Computed values

formula; space group; theory; V/N [Å3/atom]; experiment
S₃SnSr; No. 62; PBEsol; 22.1; -
graphite (C); P63/mmc; rev-vdW-DF2; 8.7; volume 8.82 Å³/atom (diffraction)
GeO₈Si₃; No. 12; r2SCAN; 8.2; -
Al₃CoPtRh; No. 71; PBEsol; 13.0; -
cubic perovskite O₃SrTa; No. 221; SevenNet-0 (machine-learned potential); 13.5; -
N₈Sn₃Zr₃; No. 166; PBE; 14.0; -
BrIIn₂; No. 38; PET-MAD-S 1.6 (machine-learned potential); 34.9; -
Ge₃N₈Si₃; No. 174; MACE-MPA-0 (machine-learned potential); 11.6; -
Cl₆CsRbTl₂; No. 216; PBEsol; 33.4; -
spinel CdCr₂S₄; -; PBE; 19.6; volume 19.05 Å³/atom (diffraction)
Ba₄S₅Se₃; No. 1; WC; 30.0; -
HfTiC2; P3m1; LDA; 13.0; -
GeN₈Si₃Zn₄; No. 1; PET-MAD-S 1.6 (machine-learned potential); 11.1; -
Al₉Ta₂Ti; No. 12; PET-OMAD-S (machine-learned potential); 15.6; -
O₃Sc₂; No. 167; PBEsol; 11.5; O3Sc2 (Ia-3): volume 11.80 Å³/atom (diffraction)
NbO₄Y; No. 4; MACE-MPA-0 (machine-learned potential); 12.5; NbO4Y (C2/c): volume 12.36 Å³/atom (diffraction)
LiNa₂Ni₃O₆; No. 2; PET-OMat-S (machine-learned potential); 9.7; -
Zn4Se2TeS; I-42m; PET-OMAD-S (machine-learned potential); 22.8; -
In₂SSe; No. 164; PBE+D3; 28.5; -
Cd₂MgS₄Zn; No. 156; PBEsol; 22.8; -
paralaurionite (ClHOPb); -; rev-vdW-DF2; 17.6; volume 17.49 Å³/atom (diffraction)
Mo₂Nb₂S₃Se₃; No. 6; PET-OMat-S (machine-learned potential); 18.8; -
tetragonal perovskite O₃SnSr; -; SevenNet-l3i5 (machine-learned potential); 13.8; O3SnSr (Pnma): volume 13.13 Å³/atom (diffraction)
NiCoO2; R-3m; PET-OMat-S (machine-learned potential); 10.0; -